Calculated properties

According to r2SCAN+D4, (SCl3)(AsF6) (P63) has a computed least direct gap of 4.09 eV. In experiments on OsSi (P213), the band gap is 0.34 eV (direct). At the HSE level, FeSi-type OsSi (P213) shows a computed least direct gap of 1.20 eV. According to r²SCAN, PbZn4HfO8 (C2/m) has a computed least direct gap of 1.27 eV. Experiment gives Ba5O15Ta4 (P-3m1) a band gap of 3.98 eV (powder, UV-vis diffuse reflectance). At the r2SCANh level, hexagonal perovskite Ba5O15Ta4 shows a computed least direct gap of 4.47 eV, a computed band gap with spin-orbit coupling of 4.34 eV, a density of 7.99 g/cm³ and an energy above competing phases of -41 meV/atom.